Computed values

DFT (PBEsol) run on Li4NH in I41/a, +2% biaxial strain in the (100) plane, other dimensions held finished: theoretical energy gap = 1.94 eV
hybrid DFT (HSE06) run on Ba2ZrSnO6 in P4/mmm finished: theoretical smallest valence-to-conduction band gap at the same k-point = 3.950 eV; vs experiment: BaZr0.5Sn0.5O3 (alloy, Pm-3m): band gap 4.2 eV (UV-vis diffuse reflectance at room temperature)
DFT (PBEsol) run on ZnSO4 in Pnma, -0.8% uniaxial strain along [010] finished: energy difference ΔE with respect to the unstrained lattice = 0.303 meV atom⁻¹, axial stress under uniaxial loading (tensile positive) = -0.677 GPa
HSE06@PBE run on wurtzite ZnS in P63mc, -1.2% (11-20) biaxial strain finished: theoretical smallest valence-to-conduction band gap at the same k-point = 3.270 eV; vs experiment: unstrained ZnS (2H, P63mc): band gap 3.91 eV (2 K, gap at Gamma)
PBEsol+D3(BJ) run on rock-salt CsBr, under biaxial strain of -4.5% in the (001) plane, other dimensions fixed finished: energy difference ΔE with respect to the unstrained lattice = 32.12 meV atom⁻¹, average in-plane stress (tensile positive) = -3.051 GPa
HSE06@PBE run on spinel Sn3N4 finished: theoretical smallest valence-to-conduction band gap at the same k-point = 1.552 eV; vs experiment: band gap 1.55 eV (γ, spinel)
PET-MAD-S 1.6 (machine-learned potential) run on La3NbO7 in Cmcm, [100] axis strained uniaxially by +1.2% finished: cell volume per atom = 14.9 Å^3/atom; vs experiment: unstrained La3NbO7 (Cmcm): volume 15.01 Å³/atom (diffraction)
PBE+D3(BJ) run on SiO2 in I41/amd finished: cell volume per atom = 8.7 Å^3/atom; vs experiment: SiO2 (P3221): volume 12.56 Å³/atom (298 K, diffraction)
DFT (PBE) run on LaZn2B in P6222 finished: density of states within about 0.4 eV of the Fermi energy = 0.552 states/eV per atom
DFT (PBE) run on Hf3Mo2N5 in Immm finished: formation enthalpy = -1.13 eV per atom
DFT (r2SCAN) run on Ba2TiSi2O8 in P4bm (remark: doubtful) finished: hole eff. mass (directional harmonic avg.) = 2.205 m_0
DFT (PBEsol) run on Sn2S3Se, isolated sheet (remark: doubtful) finished: electron affinity = 5.35 eV